DFT results

At the r²SCAN+rVV10 level, a (211)-oriented surface of Tl3NbTe4 (space group I-43m) shows a surface formation energy of 0.30 J m⁻². According to r²SCAN, Gd2MnAl4Si2 (space group I4/mmm) has a G-modulus of 59 GPa and a Young's modulus of 144 GPa. At the the study of a defect (r²SCAN, against HSE06's band edges) level, interstitial F in AlTaO4 (space group Pbcn) shows a defect formation energy E_f (EF at midgap, most favorable chemical potentials) of 4.13 eV, a midgap interstitial formation energy E_form relative to the elemental phase of 1.23 eV and a defect formation energy E_f (most stable site, EF at mid-gap, growth conditions favoring the defect) of 4.13 eV. At the r²SCAN+rVV10 level, SiAs4Se8 (space group F-43m) shows a formation energy E_f of the most favorable swap defect between two different elements of 1.02 eV. According to r²SCAN, a (113)-oriented surface of Fe5Ni7 (space group P4/mmm) (slab: large) has a nitrogen adsorption energy calculated with the r²SCAN functional of -0.43 eV, an oxygen adsorption energy calculated with the r²SCAN functional of -0.79 eV and a nitrogen adsorption energy minus oxygen adsorption energy with the r2SCAN meta-GGA functional of 0.363 eV. At the r²SCAN level, a (011)-oriented surface of LuTiTaO6 (space group P21/c) shows a surface formation energy of 1.24 J m⁻². According to r²SCAN, NdAu2Ge2 (space group I4/mmm) has an average volume per atom of 20.4 Å³ per atom. According to r²SCAN, Pt5Cu2Si (space group Pbam) has a calculated density of 16.80 g/cm^3, an E_compound − E_competing phases of 34 meV atom⁻¹, a cohesive energy per atom of 5.47 eV atom⁻¹ and a total DOS at the Fermi energy of 0.56 per eV per atom. According to r²SCAN, the (118) surface of GdNiGa3Ge (space group I4/mmm) has a workfunction of 3.89 eV. At the r²SCAN+rVV10 level, a (212)-oriented surface of TiZnGa2 (space group P4/mmm) shows a surface formation energy of 1.66 J m⁻². According to r²SCAN+D4, SbSe (space group P-3m1) has an average volume per atom of 28.3 Å³ per atom. According to r²SCAN, B2 MnNi has a maximum local magnetic moment of 3.78 Bohr magnetons, a μ0M of 2.25 T, an abs(P(EF)) of 40 % and an energy by which FM order is favored over the best competing order of 139 meV per magnetic atom. At the r²SCAN level, Sr2AlO4 (space group I4/mmm) shows a maximum local magnetic moment of 0.23 Bohr magnetons, a μ0M of 0.13 T, an abs(P(EF)) of 99 % and an energy by which FM order is favored over the best competing order of 10 meV per magnetic atom. At the r²SCAN level, a (001)-oriented surface of Ti4Cu2In5 (space group P2/m) shows a workfunction of 4.20 eV. According to the study of adsorption in HSE06+D4 (starting from r²SCAN's structures), a (0001)-oriented surface of GaHf3N2 (space group P63/mmc) has a ΔE_H* (HSE06+D4) of -1.56 eV. At the r²SCAN level, Ba4Sr2Y3Sb3O18 (space group P1) shows a magnetic moment of 0.00 μ_B/atom. At the r²SCAN level, BaCdSbF (space group P4/nmm) shows a high-frequency dielectric constant ε∞ (r2SCAN) of 8.01. According to r²SCAN, Zr2TaC3 (space group I4/mmm) has a calculated density of 8.96 g/cm^3, an E_compound − E_competing phases of 30 meV atom⁻¹, a cohesive energy per atom of 7.92 eV atom⁻¹ and a total DOS at the Fermi energy of 0.21 per eV per atom. At the r²SCAN level, the (110) surface of B20 CoGe (space group P213) shows a surface formation energy of 1.19 J m⁻². At the the study of adsorption in HSE06 (starting from r²SCAN's structures) level, a (010)-oriented surface of ZrSi2-type hafnium digermanide (slab: large) shows a S adsorption energy (HSE06) of -1.17 eV. At the r²SCAN+rVV10 level, Ta3Te4S2 (space group C2/m) shows a compression modulus of 34 GPa. In experiments on FeTi2O5 (Cmcm), the volume is 11.62 Å³/atom (diffraction). According to r²SCAN+U, FeTi2O5 (iron dititanate) (space group C2/c) has an average volume per atom of 10.8 Å³ per atom. At the r²SCAN level, InSn2Br5 (space group I4/mcm) shows a high-frequency dielectric constant ε∞ (r2SCAN) of 5.51. At the the study of a defect (r²SCAN+rVV10, against HSE06's band edges) level, interstitial Li in Ba2Cu2S3 (space group C2/m) shows a defect formation energy E_f (EF at midgap, most favorable chemical potentials) of 1.31 eV and a midgap interstitial formation energy E_form relative to the elemental phase of -0.55 eV. At the r²SCAN level, a Co interstitial in HgCd2O3 (space group R-3m) shows a relaxation volume of one Co interstitial of 16.3 Å^3 and a net spin moment change of the simulation cell after inserting one cobalt atom of 2.12 Bohr magnetons. According to r²SCAN+U, Pb5HfTi4O15 (space group Cm) has a G-modulus of 46 GPa and a Young's modulus of 117 GPa. At the HSE06 level, AgMg2AlS4 (space group I-42m) shows a calculated band gap of 3.59 eV. At the r²SCAN+rVV10 level, nevskite (bismuth monoselenide) shows a G-modulus of 19 GPa and a Young's modulus of 47 GPa. According to r²SCAN, Tb5NiS4 (space group C2/m) has a G-modulus of 50 GPa and a Young's modulus of 125 GPa. According to an optimally tuned hybrid (PBE-based), Ag2InBS4 (space group I-4) has a SR exact-exchange weight from optimal tuning of 26.8 % and a spread of the Wannier function used for tuning of 2.17 Å². At the r²SCAN+rVV10 level, a neutral Te vacancy in AgIn5Te8 (space group P-42m) (at the Te-rich extreme) shows a formation enthalpy of 1.55 eV. According to r²SCAN, CrB-type PrNi has a calculated density of 7.48 g/cm^3, an E_compound − E_competing phases of -13 meV atom⁻¹ and a total DOS at the Fermi energy of 0.77 per eV per atom.